Computed values

compound & space group & case & theory & remark & atomic volume [Å³ per atom] & measured \\
\hline
Ge4SSe3 & Pm & -2% biaxial strain in the (001) plane & rev-vdW-DF2 & - & 22 & - \\
hexagonal TiReS$_{4}$ & P$\bar{6}$m2 & - & PBE+D3(BJ) & - & 18 & - \\
monoclinic Zn$_{3}$HgSe$_{4}$ & Pm & -1% biaxial strain in the (010) plane & Stillinger-Weber (force field) & - & 24 & - \\
ZrSe2 & P-3m1 & - & MACE-MPA-0+D3(BJ) (machine-learned potential) & - & 25 & - \\
orthorhombic Al$_{3}$B$_{5}$N$_{8}$ & Pmm2 & - & rev-vdW-DF2 & - & 11 & - \\
trigonal AlBiO$_{4}$ & P3$_{1}$21 & - & PBE & - & 17 & - \\
orthorhombic AlB$_{3}$P$_{4}$ & Pmm2 & - & PBE+D3 & - & 18 & - \\
trigonal BaCd$_{2}$Sb$_{2}$ & P$\bar{3}$m1 & - & PBE & - & 34 & - \\
Ge & Ia-3 & - & PBE & - & 22 & Ge (Fd-3m): volume = 22.64 Å³/atom (298 K, diffraction) \\
alpha-PbO2-type tin dioxide & Pbcn & - & PBEsol & doubtful & 12 & SnO2 (P42/mnm): volume = 11.91 Å³/atom (diffraction) \\
spinel Y$_{2}$CdS$_{4}$ & - & - & optB88-vdW & - & 26 & - \\
orthorhombic FeCoPdCu & Pmmm & +1.5% biaxial strain in the (001) plane & PET-OMat-S (machine-learned potential) & - & 13 & - \\
RuMoN2 & R-3m & at 2 GPa & PBEsol & - & 10 & - \\
Mn3NiN & P4/mmm & - & PET-OMat-S (machine-learned potential) & - & 11 & Mn3NiN (Pm-3m): volume = 11.74 Å³/atom (diffraction) \\
tetragonal TiSi$_{3}$O$_{8}$ & P$\bar{4}$m2 & Pmm2 order & MACE-MPA-0 (machine-learned potential) & - & 19 & - \\
cubic RuAl$_{2}$Co & Fm$\bar{3}$m & at 15 GPa & PBEsol & - & 12 & - \\
rhombohedral BAlNP & R3m & +2% biaxial strain in the (0001) plane & SevenNet-l3i5 (machine-learned potential) & - & 12 & - \\
tetragonal SiGeO$_{4}$ & I4$_{1}$md & +1% uniaxial strain along [001] & r2SCAN & - & 9 & - \\
L11 PtCu & R$\bar{3}$m & +2% biaxial strain in the (0001) plane & PET-MAD-S 1.6 (machine-learned potential) & - & 14 & - \\
chalcopyrite copper gallium diselenide & - & - & PBE & - & 23 & volume = 21.76 Å³/atom (293 K, diffraction) \\
tetragonal SRO (SrRuO$_{3}$) & I4/mcm & -0.8% biaxial strain in the (001) plane & MACE-MPA-0 (machine-learned potential) & - & 12 & unstrained SrRuO3 (Pnma): volume = 12.08 Å³/atom (diffraction) \\
tetragonal SrCaHf$_{2}$O$_{6}$ & P4/mmm & - & PBE & - & 14 & - \\
cubic manganese monogermanide (MnGe) & P2$_{1}$3 & - & rev-vdW-DF2 & - & 13 & - \\
cubic lanthanum hexaboride (LaB$_{6}$) & Pm$\bar{3}$m & - & CHGNet 0.3.0 (machine-learned potential) & - & 10 & volume = 10.26 Å³/atom (diffraction) \\
Rb2KAsF6 & Fm-3m & - & PBEsol & - & 19 & - \\
orthorhombic K$_{2}$Ta$_{2}$P$_{3}$Cl$_{3}$ & Amm2 & - & MACE-MPA-0 (machine-learned potential) & - & 23 & - \\
monoclinic PtPdTe$_{4}$ & P2$_{1}$/c & -2.4% uniaxial strain along [001] & PET-OMAD-S (machine-learned potential) & - & 24 & - \\
trigonal InGaP$_{2}$ & P3m1 & +1% uniaxial strain along [0001] & PBEsol & - & 23 & - \\
orthorhombic boron phosphide (BP) & Fmm2 & - & LDA & - & 16 & BP (F-43m): volume = 11.68 Å³/atom (diffraction) \\
willemite-II silicon nitride & - & - & MACE-MPA-0 (machine-learned potential) & - & 10 & Si3N4 (P63/m): volume = 10.40 Å³/atom (295 K, diffraction) \\
orthorhombic BaSrHfTiO$_{6}$ & Pmm2 & - & PBEsol & - & 13 & - \\
monoclinic CoPt$_{3}$Ge$_{4}$ & Pm & -1.6% biaxial strain in the (010) plane & MACE-MPA-0 (machine-learned potential) & - & 16 & - \\